CaZnSiGeN4 (I-4); r2SCAN; volume 11.9 Å^3/atom
AuAlSe2 (I-42d, #122); PET-MAD-S 1.6 (machine-learned potential); volume 24.1 Å^3/atom
AlGaTe2 (Cm); rVV10; volume 31.9 Å^3/atom
VPO5 (P4/nmm), started as P4/n; PBEsol; volume 12.0 Å^3/atom; vs expt.: VPO5 (Pnma): volume = 11.87 Å³/atom (diffraction)
KOsOCl4 (C2/m, #12), +0.8% uniaxial strain along [010]; r2SCAN+D3(BJ); volume 22.1 Å^3/atom
Rh2Cu3 (R-3m, #166); OFR2; volume 12.4 Å^3/atom
Co5Ni (Cmmm, #65), +1.6% uniaxial strain along [100]; EAM (force field); volume 11.2 Å^3/atom
AlGa3PAs2Sb (P1, #1); r2SCAN; volume 23.6 Å^3/atom
MnCo3Te2Se2 (Cmm2, #35); r2SCAN (remark: doubtful); volume 22.5 Å^3/atom
Gd2C (R-3m, #166); PBEsol; volume 22.7 Å^3/atom
Hf3Nb3N4O6 (Amm2, #38); PBEsol; volume 13.2 Å^3/atom
CH3Cl (Cmc21, #36), at 4.5 GPa; r2SCAN+rVV10; volume 9.0 Å^3/atom
Ca3In2O5Se (P4/mmm, #123); r2SCAN; volume 16.3 Å^3/atom
Au2CuBi (Fm-3m, #225); PBEsol; volume 18.9 Å^3/atom
IrGa2 (Fm-3m, #225); PBEsol; volume 16.8 Å^3/atom; vs expt.: IrGa2 (Cmcm): volume = 15.32 Å³/atom (diffraction)
C5H5FBrN (P21/m, #11); r2SCAN+D4; volume 12.2 Å^3/atom